DFT results

CuO (cupric oxide) (space group P4_2/mnm, no. 136)
functional: GGA-PBEsol
volume per atom: 11.7 Å3/atom
lab value: CuO (C2/c): volume = 10.11 Å³/atom (diffraction)

Ta3Mo (space group P4/mmm, no. 123), -1.5% (001) biaxial strain
functional: EAM (force field)
volume per atom: 17.1 Å3/atom

ordered Hf0.2Ti0.8N (space group R-3m, no. 166), uniaxial [11-20] strain of -1.5%
functional: SevenNet-l3i5 (machine-learned potential)
volume per atom: 10.0 Å3/atom

CdPbTe2 (space group P3m1)
functional: PET-OMat-S (machine-learned potential)
volume per atom: 41.7 Å3/atom

AuAsF4 (space group Cmmm, no. 65)
functional: GGA-PBEsol
volume per atom: 16.4 Å3/atom

TaTi3Si4 (space group Pmmm), +4.5% biaxial strain in the (001) plane
functional: optB86b-vdW
volume per atom: 15.5 Å3/atom

HfWTi2O8 (space group Cm, no. 8), uniaxial [010] strain of +1.5%
functional: DFT-LDA
volume per atom: 12.4 Å3/atom

InGaAlN3 (space group Cm, no. 8), -1.5% (001) biaxial strain
functional: PET-OMat-S+D3(BJ) (machine-learned potential)
volume per atom: 12.2 Å3/atom